1. Rb2Zn2OSe2 [C2/m], ε_[100] = +1%, uniaxial: DFT-HSE06 calculated band gap 3.0 eV
2. Ta2NbRu6Pt3 intermetallic [C2/m], under 2 GPa pressure: DFT-r2SCAN volume 15 Å³ per atom
3. iron niobium oxide (FeNbO4) [Cmmm]: MACE-MPA-0 (machine-learned potential) (remark: not the ground state) bulk modulus 197 GPa
4. lead chloride (PbCl4) [C2/c]: evGW@r2SCAN calculated band gap 4.7 eV
5. scandium tungsten boride (Sc2WB6) [P6/mmm]: DFT (LDA) lowest optical phonon at the zone centre (negative if imaginary) 237.2 cm⁻¹
6. L12 MnPt3: DFT-PBEsol density of states within about 0.4 eV of the Fermi level 0.819 states/eV per atom, spin polarisation near the Fermi level 36.50 %, largest spin moment on one atom 3.770 μB; vs measured: ordered moment 3.72 μB (for Mn, Mn site, incompletely ordered alloy, polarized neutron diffraction)
7. gamma-GaSe [R3m], +2.4% uniaxial strain along [1-100]: r2SCANh calculated band gap 1.7 eV; vs measured: unstrained GaSe (R3m): band gap 2.1 eV (Photoluminescence)
8. SrAlGaB2O7 [R3]: DFT-r2SCAN (remark: without LO-TO splitting) highest zone-center phonon 1286 cm⁻¹
9. Hf3VPt4 intermetallic [I4mm]: OFR2 density of states within about 0.4 eV of the Fermi level 0.849 states/eV per atom
10. TaSi2C3 [P3m1]: HSEsol volume 11 Å³ per atom
11. Mo4W5 intermetallic [P-3m1]: CHGNet 0.3.0 (machine-learned potential) (remark: without LO-TO splitting) highest zone-center phonon 147 cm⁻¹
12. KGeAs [R3m]: SG4 volume 27 Å³ per atom
13. Sr3Sc2Cu2O5Te2 [I4/mmm]: DFT-PBEsol formation energy -2.4 eV per atom
14. lanthanum nitride (LaN2) [C2/c]: BLYP formation energy -0.9 eV per atom
15. Li2GaBS4 [I-4]: PET-OMat-S (machine-learned potential) volume 18 Å³ per atom
16. Ga5N3As2 [R3m]: SOGGA volume 15 Å³ per atom